C14H12N2Se4 (P-1), at 2 GPa; HSE06+D3; V/N: 10.8 Å³ per atom
In₄Al₈Fe₉ (P1, No. 1); DFT-PBEsol; electronic DOS in a window of about ±0.4 eV centered on the Fermi energy: 0.620 states/eV per atom; spin polarization near the Fermi level: -36.34 %; largest local magnetic moment (spin contribution): 2.112 μ_B
VHfS₂Se₂ (P3̄m1, No. 164); DFT (LDA); V/N: 19.3 Å³ per atom
ordered Sc₂Cd₀.₅Zn₀.₅Cu (R3̄m, No. 166), -0.75% biaxial strain parallel to (0001); PET-OMat-S (machine-learned potential); V/N: 18.7 Å³ per atom
Al₂Cd₂S₂Se₃ (P3̄m1, No. 164), lattice fixed to that of Mg₂Al₂S₂Se₃; r2SCAN+D3(BJ); hole effective mass mh* harmonically averaged over directions: 0.476 m_0
Ni5AgCu4Al2 (Cm); MACE-MPA-0 (machine-learned potential); bulk modulus B0: 151 GPa
SiPd₂ (I4/mmm, No. 139); DFT (LDA); theoretical bandgap: 0.00 eV; vs experiment: SiPd2 (P-62m): band gap = 0 eV (a metal, no gap)
Al₇As₄Sb₃ (R3, No. 146), uniaxial [0001] strain of +1.6%; hybrid DFT (HSE06); theoretical bandgap: 1.82 eV; vs experiment: Al7As4Sb3 (alloy, F-43m): band gap = 1.64 eV (film, photocurrent spectrum)
Fe₃PdPt (I4mm, No. 107); MACE-MPA-0 (machine-learned potential); lowest ω_opt(Γ) (< 0 if imaginary): 82.66 cm-1
Zr3GeO8 (I-42m), at 4.5 GPa; MACE-MPA-0+D3(BJ) (machine-learned potential); V/N: 11.0 Å³ per atom; vs experiment: Zr3GeO8 (I-42m) at ambient pressure: volume = 10.91 Å³/atom (diffraction)
SnHg₂S₂Te (I4/mmm, No. 139); rMS-RPBEl; electronic DOS in a window of about ±0.2 eV centered on the Fermi energy: 0.268 states/eV per atom
Ga₄Cd₃NiCa₂ (P4̄m2, No. 115); MACE-MPA-0 (machine-learned potential); lowest ω_opt(Γ) (< 0 if imaginary): 28.38 cm-1
LaYSbBi (R3m, No. 160), uniaxial [112̄0] strain of +1%; DFT (r2SCAN); lattice parameter a: 4.560 Å; c-axis length: 22.19 Å; density: 6.921 g/cm3; average nearest-neighbour interatomic distance: 3.180 Å; shortest Bi–neighbor distance in the first coordination shell: 3.182 Å; distance from Bi to its farthest first-shell neighbor: 3.303 Å
RuB (P6̄m2, No. 187), under uniaxial strain of +1.6% in the [112̄0] direction, other dimensions fixed; optB88-vdW; electronic DOS in a window of about ±0.2 eV centered on the Fermi energy: 0.309 states/eV per atom; average vF: 6.144 10⁵ m/s; E(ε) − E(0): 4.021 meV per atom; applied uniaxial stress (σ > 0 for tension): 7.604 GPa
GaIr₄Mn₃ (Pmmm, No. 47), -1.6% biaxial strain parallel to (001); PBEsol+DMFT; largest screened d-shell local moment in the paramagnetic phase: 2.742 μ_B; maximum instantaneous local moment of a d shell: 3.127 μ_B
ordered ScRh₂Ga₀.₅Al₀.₅ (P4/mmm, No. 123); DFT-PBEsol; lowest ω_opt(Γ) (< 0 if imaginary): 135.8 cm-1